DFT results

compound & symmetry & case & method & remark & result & measured \\
\hline
Au2CdGeSeSTe2 & Cm & - & r2SCAN & - & average distance from the Au site to its 4 nearest neighbors 2.673 Å & - \\
WPtCuZn & F-43m & - & PBEsol & without LO-TO splitting & highest phonon wavenumber at q = 0 (without LO–TO splitting) 181 1/cm & - \\
V5Ag & Cmmm & - & LDA & - & D(E) averaged from about 0.2 eV below to about 0.2 eV above EF 0.966 states/eV per atom & - \\
double perovskite Ba2MgWO6 & Fm-3m & - & r2SCAN & without LO-TO splitting & highest phonon wavenumber at q = 0 (without LO–TO splitting) 813 1/cm & highest zone-centre phonon = 807 cm⁻¹ (300 K, Raman spectroscopy) \\
RbPS2 & Cc & - & optPBE-vdW & - & enthalpy of formation -0.80 eV atom⁻¹ & - \\
LuAlB2O6 & R-3 & - & PBEsol & - & enthalpy of formation -2.96 eV atom⁻¹ & - \\
ordered Ba0.5Sr0.5ZrO3 & Imm2 & at the lattice parameters of BaSrPb2O6 & r2SCAN & without LO-TO splitting & highest phonon wavenumber at q = 0 (without LO–TO splitting) 734 1/cm & - \\
In2SnPb & I-4m2 & +1% uniaxial strain along [010] & LDA & doubtful & average vF 10.09 10⁵ m/s & - \\
Ba4CuAu3 & P-6m2 & - & PBEsol & - & D(E) averaged from about 0.4 eV below to about 0.4 eV above EF 0.762 states/eV per atom; maximum phonon frequency at Γ (simulation cell) 133.8 1/cm; E_mix (ref. BaCu and BaAu, both P63/mmc) -8.570 meV/atom & - \\
ordered BeSnP1.5As0.5 & C2 & biaxially strained by -2.4% in the (001) plane & PBEsol & - & computed minimum direct energy gap 0.746 eV & - \\
PbSWO6 & P3 & - & HSE06 & - & elastic constant C13 24.39 GPa; elastic constant C33 39.66 GPa; elastic constant C44 19.50 GPa; Hill-averaged Poisson ratio 0.276; longitudinal sound speed in the polycrystalline material 3.244 km s⁻¹; transverse elastic wave velocity in the polycrystal 1.804 km s⁻¹ & - \\
Sc2ZrTiAg8 & I4/mmm & - & r2SCAN & - & computed energy gap 0.00 eV & - \\
Ba2SrMg2As4 & C2/m & - & r2SCAN+rVV10 & - & volume per atom 28.2 Å^3/atom & - \\
Ca3InPd4 & Im-3m & - & mBEEF & - & enthalpy of formation -0.68 eV atom⁻¹ & - \\
Mg3La & Pm-3m & - & rMS-RPBEl & - & volume per atom 28.7 Å^3/atom & Mg3La (Fm-3m): volume = 26.29 Å³/atom (diffraction) \\
AuIn2 & I4/mcm & - & PBEsol & without LO-TO splitting & highest phonon wavenumber at q = 0 (without LO–TO splitting) 153 1/cm & - \\